DFT results

HSE06 run on sphalerite zinc telluride, +1.5% uniaxial strain along [111] finished: calculated lowest direct band-gap energy E_dir = 2.159 eV [measured: unstrained ZnTe (F-43m): band gap 2.39 eV (2 K)]
HSE06+D3(BJ) run on WSCl4 [P-1], at 1.5 GPa finished: calculated lowest direct band-gap energy E_dir = 2.634 eV
GW (G0W0@r²SCAN) run on SrIn2Se4 [I422] finished: calculated lowest direct band-gap energy E_dir = 3.098 eV
PBE0-1/3 run on KCaSb [P63/mmc], on the lattice of KSrSb finished: calculated lowest direct band-gap energy E_dir = 1.842 eV
HSE06 run on LiKAl2S4 [I-4] finished: calculated lowest direct band-gap energy E_dir = 4.717 eV
HSE06 run on Mg2HgZn5Se8 [P3m1], +3% uniaxial strain along [11-20], other dimensions held finished: calculated lowest direct band-gap energy E_dir = 1.412 eV, energy relative to the unstrained structure = 5.885 meV/atom, uniaxial stress (+ tensile, − compressive) = 2.485 GPa
r²SCAN-L run on delafossite CuAlO2 [R-3m] finished: calculated lowest direct band-gap energy E_dir = 2.718 eV
LDA run on BaCaAsBr [R-3m], on the lattice of BaCaSbBr finished: calculated lowest direct band-gap energy E_dir = 2.195 eV
TPSS run on CsAcSe2 [P63/mmc], +1.6% biaxial strain in the (11-20) plane finished: calculated lowest direct band-gap energy E_dir = 2.736 eV
DD-RSH-CAM run on Na4CuI5 [Immm] finished: calculated lowest direct band-gap energy E_dir = 4.815 eV
rSCAN run on C40 chromium disilicide finished: calculated lowest direct band-gap energy E_dir = 0.728 eV [measured: smallest direct gap 0.67 eV (optical absorption)]
revPBE0 run on Rb2CsTcO4 [I-4] finished: calculated lowest direct band-gap energy E_dir = 3.292 eV
DD-r²SCANH run on half-Heusler TiIrAs [F-43m], at 8 GPa finished: calculated lowest direct band-gap energy E_dir = 1.874 eV
GW (G0W0@PBEsol) run on AgInSTe [I212121] finished: calculated lowest direct band-gap energy E_dir = 0.764 eV
HSE06 run on GaPbIO6 [P312], +0.5% biaxial strain in the (0001) plane finished: calculated lowest direct band-gap energy E_dir = 3.389 eV
HSE06 run on hexagonal-diamond germanium [P63/mmc] finished: calculated lowest direct band-gap energy E_dir = 0.447 eV